Computed values

PdGeS4 in No. 10 was studied in LDA, where its lowest ω_opt(Γ) (< 0 if imaginary) equals 119.7 1/cm.
Within r2SCAN, D03 GaFe3 is found to have a DOS within ~0.2 eV of EF of 0.943 states/eV per atom, a ⟨vF⟩ of 2.912 10⁵ m/s, a degree of spin polarisation around EF of -65.29 % and a largest local spin magnetic moment μ_spin of 2.724 μ_B. Experimentally, it has an ordered moment of 1.7 μB (for Fe).
Within Tersoff (force field), GeSi2 in No. 164 (+1% biaxial strain in the (0001) plane) is found to have a strain energy of 2.627 meV/atom and an average in-plane stress (σxx + σyy)/2 (tensile > 0) of 1.995 GPa.
Within PBEsol, Li2NaP in No. 160 (remark: doubtful) is found to have a directional harmonic mean hole mass ⟨1/mh*⟩⁻¹ of 0.372 m_e.
Within PBEsol, Zn2Ga2YLa in No. 164 is found to have a calculated density of 6.593 g cm⁻³, an average nearest-neighbour interatomic distance of 2.735 Å, a lattice constant a of 4.388 Å, a lattice parameter c of 7.521 Å and a ⟨dNN⟩ (Zn site, 3-fold coordination) of 2.535 Å.
Within PBEsol, Fe2CoPd in C2/m is found to have a net magnetization of 1.82 μ_B/atom.
Within r2SCAN, Al4NP3 in No. 38 is found to have a lowest ω_opt(Γ) (< 0 if imaginary) of 110.9 1/cm.
CsK3S2 in P-4m2 was studied in r2SCAN, where its calculated density equals 2.351 g cm⁻³, its average nearest-neighbour interatomic distance equals 3.281 Å, its lattice constant a equals 5.395 Å, its lattice parameter c equals 7.629 Å and its ⟨dNN⟩ (S site, 8-fold coordination) equals 3.305 Å.
InCoMn2 in No. 216 was studied in HISS (remark: not the ground state), where its net magnetization equals 2.73 μ_B/atom. In experiments on InCoMn2 (F-43m), the saturation moment per atom is 0.475 μB (polycrystal, 5 K, SQUID).
Within optB86b-vdW, SnZnAg2S4 in No. 121 (+1.5% biaxial strain in the (001) plane, other dimensions held) (remark: doubtful: the gap is so narrow that the bands may be crossed or inverted) is found to have a calculated minimum direct band gap of 0.114 eV.
Al3Rh2Ru in No. 123 was studied in LDA, where its DOS within ~0.2 eV of EF equals 0.265 states/eV per atom.
RuNb3 in No. 123 was studied in PET-OMAD-S (machine-learned potential), where its single-crystal elastic constant C44 equals 49.28 GPa, its Voigt-Reuss-Hill Poisson ratio ν_VRH equals 0.360, its polycrystalline longitudinal sound velocity equals 5.253 km/s, its polycrystalline transverse sound velocity equals 2.453 km/s and its θD from the mean sound velocity equals 323.5 K.
Within r2SCAN, Al4AgNi in No. 123 is found to have a DOS within ~0.2 eV of EF of 0.349 states/eV per atom.
Within MACE-MPA-0 (machine-learned potential), Cu7Si in No. 225 is found to have an average volume per atom of 11.9 Å^3/atom.
Within r²SCAN+D3(BJ), Sn2CaBaO6 in No. 44 (remark: doubtful) is found to have a directional harmonic mean hole mass ⟨1/mh*⟩⁻¹ of 2.083 m_e.
Bi2BaO4 in No. 63 was studied in HSE12s (remark: without LO-TO splitting), where its maximum zone-center phonon frequency (no LO-TO splitting) equals 539 1/cm.